DFT results

## LiTaPd6 (P4/mmm, no. 123)
r2SCAN meta-GGA results
incompressibility: 159 GPa

## Sc4Sb3Se (R-3m, no. 166), (01-18) surface
r2SCAN meta-GGA results
remark: on (01−18), next to Sc
energy barrier for dissociating gaseous H2 on the surface (r²SCAN): 1.082 eV
r²SCAN barrier height ΔE‡ for dissociating adsorbed H2: 1.28 eV
r2SCAN transition-state energy for H2 dissociation: 1.08 eV
EFS(H2 dissociation, adjacent fragments, r²SCAN): 0.65 eV

## Ra2Nb5O9 (P4/mmm, no. 123)
r2SCAN meta-GGA results
enthalpy of formation: -2.8 eV per atom

## quaternary Heusler MnCoNiSn (F-43m)
r2SCAN meta-GGA results
volume: 14 Å^3/atom

## BaIrGa3 (Imma, no. 74)
r2SCAN+rVV10 results
density: 8.16 g cm⁻³
energy relative to competing phases: 8 meV/atom
cohesive energy of the solid: 4.37 eV per atom
D(EF): 0.26 per eV per atom

## Pt2Ag (Pnma), (203) surface
the study of adsorption in HSE06+D4 (starting from r2SCAN's structures) results
S adsorption energy (HSE06+D4): -2.21 eV

## LaPt5Ge2 (Immm, no. 71), (121) surface
r2SCAN meta-GGA results
work function Φ: 4.4 eV

## IrIn16Ga15Sb32 (Imm2, no. 44)
r2SCAN+rVV10 results
calculated bandgap: 0.0 eV

## Rb2Pt2Ge (R-3m)
optB86b-vdW results
enthalpy of formation: -0.2 eV per atom

## LuAM (Lu4Al2O9), P_{i}
r2SCAN meta-GGA results
binding energy Eb of one inserted P atom: -3.90 eV
volume occupied by a single inserted P atom: 15.0 Å3
M_tot(host cell + one P atom) − M_tot(host cell): 1 Bohr magnetons

## Hf5Ga3 (P63/mcm, no. 193), (10-12) surface
r2SCAN meta-GGA results
work function Φ: 4.2 eV

## double perovskite Ba2MgMoO6
HSE06 hybrid DFT results
calculated bandgap: 3.5 eV
observed: band gap 2.7 eV (powder, diffuse reflectance)

## NaCaLaRuO6 (Pc, no. 7)
r2SCAN meta-GGA results
maximum atomic magnetic moment μ_max: 1.06 Bohr magnetons
saturation magnetisation μ_0M_s: 0.18 T
abs(P(EF)): 100 %
E(lowest non-FM order) − E(FM): 5 meV per magnetic atom

## NpNi4As2 (P42/mnm, no. 136)
r2SCAN meta-GGA results
maximum atomic magnetic moment μ_max: 3.49 Bohr magnetons
saturation magnetisation μ_0M_s: 0.00 T
abs(P(EF)): 0.00 %
E(lowest non-FM order) − E(FM): -30 meV per magnetic atom

## Sr2Ir3O8 (R-3m, no. 166)
r2SCAN meta-GGA results
volume: 14 Å^3/atom

## D03 Fe3Si
r2SCAN meta-GGA results
incompressibility: 176 GPa

## CaGa2S4 (Cccm)
r2SCAN+rVV10 results
volume: 22 Å^3/atom
observed: CaGa2S4 (P21/c): volume 22.55 Å³/atom (270 K, diffraction)

## ZnInAsSe (R3m)
r2SCAN+rVV10 results
hydrogenic donor ionization energy ED: 5.9 meV
donor Bohr radius: 99.4 angstrom
total (electronic + ionic) dielectric constant ε0 for screening of a point charge: 12.4

## Zr8C4O3 (C2/m, no. 12), F_{i}
r2SCAN meta-GGA results
binding energy Eb of one inserted F atom: 3.53 eV
volume occupied by a single inserted F atom: 3.6 Å3
M_tot(host cell + one F atom) − M_tot(host cell): 0.00 Bohr magnetons

## ordered Na2Se0.5S0.5 (P4/mmm, no. 123)
r2SCAN+rVV10 results
density: 2.33 g cm⁻³
energy relative to competing phases: 4 meV/atom
cohesive energy of the solid: 2.98 eV per atom

## Cu2HgGeTe3S (Cm), (010) surface
r2SCAN meta-GGA results
remark: on (010), next to Cu, Hg and Te
EFS(H2 dissociation, adjacent fragments, r²SCAN): 0.64 eV

## Nb4CoSi (P4/mcc, no. 124), (211) surface, non-spin-polarized
GGA-PBEsol results
work function Φ: 4.4 eV

## NaInS2 (R-3m), start: r²SCAN
GW (G₀W₀@r2SCAN) results
calculated bandgap: 3.4 eV
observed: band gap 2.3 eV

## Cd3Te2S (Imm2, no. 44)
HSE06 hybrid DFT results
calculated direct band gap: 1.42 eV
calculated band gap in the presence of spin-orbit coupling: 1.24 eV